First-principles data

Crystal	Symmetry	Case	expt.	Theory	Remark	Result
TaRuN	P4/nmm	neutral ruthenium monovacancy, 24 atoms per supercell	-	DFT-PBE	-	DOS near E_F (about ±0.4 eV) 0.586 states/eV per atom
ZrSnSe4	-	2D slab	-	DFT (LDA)	-	theoretical band gap E_g 0.00 eV
HfZrN2	Pmmn	(100) slab, slab thickness = 7.9 Å	-	DFT-PBE	doubtful: it includes the strain energy of another functional's geometry	E_surf 2.55 J m-2
actinium nitride	P63mc	hafnium substituting for actinium, 1 in every 18 substituted	-	DFT-r2SCAN	-	unit-cell edge length a 4.222 angstrom; lattice parameter c 6.284 angstrom; average distance from the dopant site to its 4 nearest neighbors 2.103 angstrom; ΔV/V (per-atom volumes) -2.797 %
MnFePtCo	P4mm	-	-	optB86b-vdW	-	DOS near E_F (about ±0.2 eV) 0.840 states/eV per atom; spin polarisation near the Fermi level -38.77 %; largest atomic spin magnetic moment 3.355 μ_B
Hf3TiO8	C222	-	-	DFT-PBEsol	-	average electronic part of the relative permittivity 4.693; directionally averaged long-wavelength refractive index 2.166
Co3PdSi4	R3	Al substituting for Co, 1 in 12	-	DFT-r2SCAN	-	DOS near E_F (about ±0.4 eV) 0.360 states/eV per atom
CsCl-type AgZn	-	-	volume 15.72 Å³/atom (diffraction)	PET-OMat-S (machine-learned potential)	-	atomic volume 16.1 Å³ per atom
niobium	-	slab cut parallel to the (001) plane, thickness ≈ 12 Å, Fe substituted for the outermost Nb	-	r2SCAN+rVV10	doubtful	net magnetic moment μ 0.64 μB per atom
nickel monosilicide	Pmmn	aluminum substituting for silicon, 1 in every 16 substituted	-	DFT (LDA)	doubtful: it includes the strain energy of another functional's geometry	substitutional energy -0.41 eV
InScAl2O6	P21/c	(001) slab, slab thickness = 10.3 Å	-	DFT-r2SCAN	-	E_surf 1.25 J m-2
CaBGeP	P4/nmm	(100) slab, slab thickness = 10.0 Å	-	DFT-PBEsol	doubtful	DOS near E_F (about ±0.2 eV) 0.256 states/eV per atom